First-principles data

According to PBE, LiCaAlSb2 (Pmmm) has a theoretical band gap Eg of 0.00 eV.

At the PBEsol level, Cu5CoSn2 (Pmm2) shows a theoretical band gap Eg of 0.00 eV.

At the LDA level, B3Sb2As (Imm2) (ε_biax = -0.75% in the (001) plane) shows a theoretical band gap Eg of 0.72 eV.

As measured, Sb2Te3 (rhombohedral, R-3m) at ambient pressure has a band gap of 0.3 eV. At the PBE0 level, Sb2Te3 (R-3m) (at 4 GPa) shows a theoretical band gap Eg of 0.31 eV.

In the lab, unstrained ScPb2NbO6 (alloy, Pm-3m) shows a band gap of 3.2 eV (optical absorption edge). According to B3LYP, ScPb2NbO6 (Pmm2) (ε_biax = -3% in the (010) plane) has a theoretical band gap Eg of 3.87 eV.

According to PBE, PdAuPb4Sb4 (C222) (in the unit cell of PdAuSn4Sb4) has a theoretical band gap Eg of 0.00 eV.

At the HSE06@PBE level, BaMgS2O7 (Ama2) shows a theoretical band gap Eg of 2.14 eV.

At the PBEsol level, Mg3PdNi8 (P-4m2) shows a theoretical band gap Eg of 0.00 eV.

At the HSE06 level, tetragonal ZrOS (P4/nmm) (-3.6% biaxial strain in the (110) plane) shows a theoretical band gap Eg of 1.60 eV.

At the r2SCAN+rVV10 level, O3-type sodium thiochromite shows a theoretical band gap Eg of 1.74 eV.

Measurements on MgO (NaCl type, Fm-3m) find a band gap of 8.0 eV. At the HSE06@PBE level, MgO (magnesium monoxide) (P63/mmc) shows a theoretical band gap Eg of 3.96 eV.

According to PBEsol, Al2CS (P3m1) (under biaxial strain of -2.4% in the (11-20) plane, other dimensions fixed) has a theoretical band gap Eg of 1.42 eV.

At the PBEsol level, NiRuAl2 (P4/mmm) shows a theoretical band gap Eg of 0.00 eV.

According to PBE, Ca4As2S (P3m1) has a theoretical band gap Eg of 0.00 eV.

At the PBE level, ScAu2FeO4 (C2/m) (ε_biax = -1% in the (001) plane) (remark: doubtful: the gap is so narrow that the bands may be crossed or inverted) shows a theoretical band gap Eg of 0.09 eV.

Experimentally, unstrained ZnSe (F-43m) has a band gap of 2.7 eV (bulk). At the GW (G0W0@PBE) level, zinc-blende ZnSe (ε_biax = -1.5% in the (110) plane) shows a theoretical band gap Eg of 2.38 eV.